First-principles data

We ran DFT (r2SCAN) on a substitutional Mo impurity at the Co site (Mo_Co) in dicobalt boride in I4/mcm (1/16 substitution) and found that its DOS within ~0.4 eV of EF is 0.712 states/eV per atom, its spin polarization P close to the Fermi level is -44.96 %, its total magnetization of the cell is 17.64 μB and its highest spin magnetic moment among all atomic sites is 1.557 μB.

When a substitutional Cl impurity at the I site (Cl_I) (site 2 of 2) in a sheet of Bi2SSeI2 (1/12 substitution) is calculated with DFT (r2SCAN), the calculated largest gap near EF is 1.927 eV and the calculated energy separation between the highest filled and lowest empty states is 1.927 eV.

When a neutral Ga vacancy (V_Ga) in Ga3PdSc2 in P63/mmc (pure-element reservoirs, 36-atom supercell) is calculated with DFT-PBEsol, the ΔEf is 1.74 eV.

We ran TM on Rb3MoSe4 in I-43m and found that its net magnetization is 0.12 μB per atom.

When a substitutional In impurity at the Ga site (In_Ga) in AlGa4Ni in I4/mcm (1/16 substitution) is calculated with DFT (LDA) (remark: doubtful), the DOS within ~0.4 eV of EF is 0.233 states/eV per atom.

We ran hybrid DFT (HSE06) on the (010) surface of Nb3WMo2 in Cm (6.4 Å film) and found that its vacuum work function is 4.07 eV.

We ran BEEF-vdW on PbIr in Cmcm and found that its volume is 22.2 Å³ per atom. In the lab, PbIr (P63/mmc) shows a volume of 19.21 Å³/atom (diffraction).

We ran DFT (r2SCAN) on Al6GaAs7 in R3 and found that its lattice parameter a is 10.62 Å and its cell parameter along the c axis is 9.832 Å.

We ran OFR2 on a substitutional Br impurity at the S site (Br_S) (site 2 of 3) in PdTa2S6 in C2/m (1/18 substitution) and found that its DOS within ~0.4 eV of EF is 0.165 states/eV per atom.

When a substitutional S impurity at the O site (S_O) (next to 4 V) in V2Si2O7 in Fd-3m (1/28 substitution) is calculated with DFT-PBEsol, the total magnetization of the cell is 16 μB and the highest spin magnetic moment among all atomic sites is 1.664 μB.

When neutral As on the Si site (As_Si) in VTaSi2As2 in P4mm (24-atom simulation cell) is calculated with MS-PBEl, the DOS within ~0.4 eV of EF is 0.268 states/eV per atom.

When Te2As2S in R-3m is calculated with r2SCAN+D3(BJ), the formation energy per atom is -0.06 eV per atom.

We ran DFT (r2SCAN) on a substitutional Cd impurity at the Sc site (Cd_Sc) (site 3 of 3) in AlSc5N6 in P-3m1 (1/20 substitution) and found that its lattice parameter a is 3.142 Å, its cell parameter along the c axis is 15.35 Å, its average distance from the dopant site to its 6 nearest neighbors is 2.346 Å and its relative change in volume per atom is 0.731 %.

We ran DFT-PBEsol on Ta14SiGe in Cmmm and found that its formation energy per atom is -0.04 eV per atom.

We ran hybrid DFT (HSE06) on a substitutional Mn impurity at the Ge site (Mn_Ge) (site 5 of 7) in Ge7C5 in Cm (1/21 substitution) (remark: doubtful) and found that its energy of substitution is 0.33 eV.

When a (1 1 0)-oriented CuAgHf2 surface in P4mm (14.1 Å thick film) is calculated with DFT-PBEsol, the specific surface energy is 1.88 J m⁻².

We ran vdW-DF-cx on Zr4LaSe8 in R-3m and found that its DOS within ~0.4 eV of EF is 0.439 states/eV per atom.

We ran PBEsol+DMFT on a (1 0 1)-oriented Ni2Ba3O6 surface in I4/mmm (3.8 Å thick film) and found that its max. long-lived d moment (PM state) is 1.056 μB, its largest instantaneous d-shell magnetic moment is 1.507 μB and its mass enhancement m*/m is 2.882.

When a neutral Sn vacancy (site 1 of 2) in SnGe7 in Pm (32-atom cell, Ge-rich) is calculated with DFT (LDA) (remark: doubtful: it includes the strain energy of another functional's geometry), the ΔEf is 3.01 eV.

When a neutral Co interstitial (Co_i) in Al2Co2Ge in P-3m1 (30-atom simulation cell) is calculated with DFT (LDA), the DOS within ~0.4 eV of EF is 0.538 states/eV per atom.

When Al9Pt3Ir3W2Mo7 in P1 is calculated with hybrid DFT (HSE06), the calculated energy gap is 0.00 eV.

When Ba3Al2Sn2 in Immm is calculated with DFT (r2SCAN), the lattice parameter a is 4.617 Å, the unit cell dimension b is 5.283 Å, the cell parameter along the c axis is 20.71 Å, the volumetric mass density is 4.623 g cm⁻³, the average nearest-neighbor distance is 3.092 Å and the shortest interatomic contact is 2.551 Å. Experimentally, it has a = 4.594, b = 5.23, c = 20.634 Å (diffraction, on the paper's own axes).

We ran optPBE-vdW on a substitutional Ni impurity at the Pt site (Ni_Pt) (site 1 of 2) in AuPdPt2Ba6 in R3 (1/6 substitution) and found that its DOS within ~0.4 eV of EF is 0.628 states/eV per atom.

When Ti3Se in I-4 is calculated with r2SCAN+SOC, the volume is 16.2 Å³ per atom.